Calculated properties

| formula | symmetry | system | theory | remark | result | experiment |
|---|---|---|---|---|---|---|
| La2Pd3ZnSb4 | P-4m2 | - | DFT-PBEsol | - | cell volume per atom 22.5 Å^3/atom | - |
| Ba₅SrTi₄O₁₄ | Amm2 | external pressure of 1.5 GPa | DFT-r2SCAN | doubtful | orientationally averaged effective hole mass (harmonic average) 1.418 m_0 | - |
| NaK₃ZrSe₂S₂ | Cmm2 | - | DFT-PBEsol | doubtful | orientationally averaged effective hole mass (harmonic average) 5.238 m_0 | - |
| Mg₃Ga₂O₆ | R3m | - | MACE-MPA-0 (machine-learned potential) | - | lowest ω_opt(Γ) (< 0 if imaginary) 61.70 1/cm | - |
| ScHf₂VC₄ | P2/m | under biaxial strain of -3% in the (010) plane | DFT-r2SCAN | - | density of states N(E) averaged over approximately EF ± 0.2 eV 0.169 states/eV per atom; mean biaxial stress (tension positive) -17.99 GPa | - |
| Ni2CoCuIn2 | P3m1 | +3% biaxial strain in the (0001) plane, other dimensions held | DFT-PBEsol | doubtful | energy relative to the unstrained structure 23.72 meV per atom | - |
| Y₃Ni₄Zn₂ | C2/m | - | mBEEF | doubtful: it includes the strain energy of another functional's geometry | formation energy from the elements -0.34 eV per atom | - |
| 3R-TaS₂ | - | under biaxial strain of -1% in the (0001) plane | BEEF-vdW | - | cell volume per atom 20.7 Å^3/atom | unstrained TaS2 (Fmm2): volume 35.06 Å³/atom (diffraction) |